DFT results

Compound; Symmetry; Case; Method; Remark; Result; observed
Sr2ZrTiO6; P4/mcc; +2% biaxial strain in the (001) plane; DFT (PBEsol); -; theoretical minimum vertical band gap 2.500 eV; -
Ni3Cu4; #139; -; DFT-LDA; -; net magnetic moment μ 0.11 μB/atom; -
CdZnSe2; #156; -0.5% biaxial strain in the (0001) plane; PET-MAD-S 1.6 (machine-learned potential); -; volume per atom 25.5 Å³/atom; -
GeSc2Te4; #160; -; DFT-LDA; -; volume per atom 27.2 Å³/atom; -
Pd2GeSi; P21; -; PET-OMat-S (machine-learned potential); -; heat of formation -0.37 eV per atom; -
Rb3K3Ag2O2; Pmmm; -; MACE-MPA-0 (machine-learned potential); -; heat of formation -0.60 eV per atom; -
MnFe2Pd2Ni7; #25; -; TPSS; -; theoretical bandgap 0.00 eV; -
LaYO3 (lanthanum yttriate); #164; +1.5% biaxial strain in the (0001) plane; PBE0@PBE; -; theoretical minimum vertical band gap 6.401 eV; -
PbSi3Ge4; #38; +6.75% shear strain between [001] and [010]; DFT (PBE); -; "average nearest-neighbor distance ⟨d_NN⟩ 2.449 angstrom; min. Si–1NN distance 2.377 angstrom; distance from Si to its farthest first-shell neighbor 2.602 angstrom"; -
wurtzite beryllium selenide; -; -; r2SCAN meta-GGA; -; volume per atom 17.3 Å³/atom; -
WMo2N3; #187; -; PET-MAD-S 1.6 (machine-learned potential); without LO-TO splitting; maximum zone-center phonon frequency (no LO-TO splitting) 606 cm^-1; -
γ-copper monobromide; #216; -1% uniaxial strain along [111]; DFT (PBEsol); without LO-TO splitting; maximum zone-center phonon frequency (no LO-TO splitting) 150 cm^-1; unstrained CuBr (F-43m): highest zone-centre phonon = 138 cm⁻¹ (single crystal, 80 K, Raman)
La2ZnMoO6; #148; -; MACE-MPA-0 (machine-learned potential); -; volume per atom 13.1 Å³/atom; -
Mg5ZnO6; P-3m1; -; GW (G0W0@PBE); -; theoretical minimum vertical band gap 6.051 eV; -
Fe2STe; -; atomically thin sheet, +4.8% uniaxial strain in its plane, at right angles to a shortest lattice vector, other dimensions held; MACE-MPA-0 (machine-learned potential); -; "strain energy 9.246 meV per atom; uniaxial membrane stress (negative in compression) 1.756 N/m"; -
rock-salt zirconium(III) nitride; #225; -; r2SCAN meta-GGA; -; average DOS within approximately ±0.4 eV of the Fermi level 0.306 states/eV per atom; -
PbGa; #119; -; optB86b-vdW; -; volume per atom 25.8 Å³/atom; -
AlB2-type VB2; P6/mmm; -; DFT (PBE); -; lowest zone-centre optic mode frequency (negative when imaginary) 469.1 cm^-1; -
ZnGaAlO4; Imma; -2.4% biaxial strain in the (001) plane; DFT (PBEsol); -; "unit-cell edge length a 5.636 angstrom; unit-cell parameter b 5.709 angstrom; lattice parameter c 8.466 angstrom; calculated density 5.513 g/cm^3; average nearest-neighbor distance ⟨d_NN⟩ 1.927 angstrom; min. Ga–1NN distance 1.957 angstrom"; -
Cr2OTeCl2; #25; -; r²SCAN+rVV10; -; net magnetic moment μ 1.09 μB/atom; -
KZnP; #194; +1% biaxial strain in the (0001) plane; revPBE; -; theoretical minimum vertical band gap 0.788 eV; -
Sb2Te3 (diantimony tritelluride); -; atomically thin sheet, +2% biaxial strain in its plane; r2SCAN meta-GGA; without LO-TO splitting; maximum zone-center phonon frequency (no LO-TO splitting) 167 cm^-1; -
ZrV3O8; #12; -3% uniaxial strain along [010]; PET-OMat-S (machine-learned potential); -; volume per atom 10.9 Å³/atom; -
TiRuO3; #161; -; SevenNet-l3i5 (machine-learned potential); doubtful: it relaxed to a cell whose proportions differ from the given one's by over 8%; lowest zone-centre optic mode frequency (negative when imaginary) -40.45 cm^-1; -